{"compound": "BaAg2Al3", "space_group": "P6/mmm, no. 191", "method": "HSE06", "mean atomic volume [Å³/atom]": 21.7}
{"compound": "TaPtS3Se", "space_group": "P3m1", "method": "r2SCAN+rVV10", "mean atomic volume [Å³/atom]": 20.1}
{"compound": "Sr2MnHgO2Se2", "space_group": "Cm, no. 8", "method": "PET-OMat-S (machine-learned potential)", "mean atomic volume [Å³/atom]": 23.4}
{"compound": "PbSe2", "space_group": "Pa-3", "method": "r²SCAN", "mean atomic volume [Å³/atom]": 31.5}
{"compound": "LiLa2AuO2Te2", "space_group": "P-4m2", "system": "-0.75% biaxial strain in the (001) plane", "method": "r2SCAN+D3(BJ)", "mean atomic volume [Å³/atom]": 21.2}
{"compound": "RuNO2F6", "space_group": "Cmmm, no. 65", "system": "external pressure of 4.5 GPa", "method": "rVV10", "remark": "doubtful: it relaxed to a cell whose proportions differ from the given one's by over 8%", "mean atomic volume [Å³/atom]": 11.5}
{"compound": "InGaPSb", "space_group": "P3m1, no. 156", "method": "HSE06", "mean atomic volume [Å³/atom]": 27.2}
{"compound": "MgLaNi2Si2", "space_group": "P-3m1, no. 164", "method": "LDA", "mean atomic volume [Å³/atom]": 16.2}
{"compound": "TeSbBr", "space_group": "P3m1, no. 156", "method": "LDA", "mean atomic volume [Å³/atom]": 30.7}
{"compound": "LiNbO3-type zinc tin trioxide", "system": "+2% (11-20) biaxial strain", "method": "BLYP", "mean atomic volume [Å³/atom]": 12.5}
{"compound": "LaAlSi2", "space_group": "P-3m1, no. 164", "method": "PET-MAD-S 1.6 (machine-learned potential)", "mean atomic volume [Å³/atom]": 21.8, "measured": "volume = 21.80 Å³/atom (diffraction)"}
{"compound": "RbLiCl2", "space_group": "P4/nmm, no. 129", "method": "r2SCAN+D3(BJ)", "mean atomic volume [Å³/atom]": 25.3}
{"compound": "Ge3Si5", "space_group": "P-4m2, no. 115", "system": "+2.4% (110) biaxial strain", "method": "Tersoff (force field)", "mean atomic volume [Å³/atom]": 21.5}
{"compound": "Tl2SeI4", "space_group": "I4/mmm", "method": "PBEsol", "mean atomic volume [Å³/atom]": 39.3}
{"compound": "magnesium hexafluorostannate", "space_group": "Fm-3m, no. 225", "system": "external pressure of 4 GPa", "method": "PBEsol", "mean atomic volume [Å³/atom]": 14.8}
{"compound": "MgHgS2", "space_group": "P-4m2, no. 115", "system": "external pressure of 4 GPa", "method": "PBEsol", "mean atomic volume [Å³/atom]": 22.5}